First-principles data

TiReSe4 (P-6m2, no. 187) | PBE+D3(BJ) | mean atomic volume 20.3 Å³/atom
LaIrIn5 (P4/mmm), +1.6% biaxial strain in the (001) plane | PBE | average DOS within approximately ±0.2 eV of the Fermi level 0.339 states/eV per atom | ΔE vs. the undeformed cell 4.792 meV/atom | mean biaxial stress (tension positive) 1.887 GPa
GeTiO3 (P4mm) | PBE (remark: without LO-TO splitting) | highest phonon wavenumber at q = 0 (without LO–TO splitting) 838 cm⁻¹
NaAgIn2S4 (C2/m, no. 12) | PBEsol | CBM effective mass 0.15 m_0
BaMnPbBi (Imm2, no. 44), +1.2% strain applied along the [001] axis | PET-OMat-S (machine-learned potential) (remark: doubtful: it relaxed to a cell whose proportions differ from the given one's by over 8%) | mean atomic volume 33.5 Å³/atom
AlB5N6 (P-6m2, no. 187) | PBE+D3(BJ) | lattice parameter a 2.643 Å | D_calc 2.241 g/cm3 | average nearest-neighbor distance ⟨d_NN⟩ 1.526 Å
Au | PBEsol | elastic stiffness constant C44 36.67 GPa; vs expt.: C44 = 41.5 GPa (single crystal)
Ge2Bi2Se2Te3 (Cm, no. 8) | PBEsol (remark: doubtful: the gap is so narrow that the bands may be crossed or inverted) | computed E_gap 0.14 eV
Fe2PtNi9 (Cmmm, no. 65) | PBEsol | formation energy -0.06 eV per atom
body-centered tetragonal ZnO | revPBE+D3(BJ) | mean atomic volume 12.6 Å³/atom; vs expt.: ZnO (P63mc): volume = 11.90 Å³/atom (293 K, diffraction)
InN, under biaxial strain of +1.5% in the (0001) plane, other dimensions fixed | PBEsol | lowest zone-center optical phonon frequency (negative if imaginary) 86.34 cm⁻¹
ordered Hf0.5Zr0.5O2 (P-4m2, no. 115) | PBE | mean atomic volume 11.4 Å³/atom
SrTiO3 (Pnma, no. 62), lattice fixed to that of SrHfO3 | RPBE (remark: doubtful) | orientationally averaged effective hole mass (harmonic average) 1.291 m_0
ZrSe2 (P-3m1, no. 164), +2% strain applied along the [1-100] axis | LAK | computed E_gap 0.40 eV; vs expt.: unstrained ZrSe2 (P-3m1): band gap = 1.2 eV
Ag3AsO3 (R3c, no. 161), -1% equibiaxial strain in (0001) | PBEsol | computed E_gap 1.85 eV
Tl2SrPbI6 (C2/m, no. 12), -4.5% equibiaxial strain in (001) | PBEsol | computed E_gap 2.27 eV